How well do first-principles methods describe NiH6C4O6 (P21/c)?

Volume: calculated: r2SCAN+U+rVV10 8.57 Å³/atom; r2SCAN+rVV10 8.5 Å³/atom | lab: 9.56 Å³/atom (298 K, diffraction)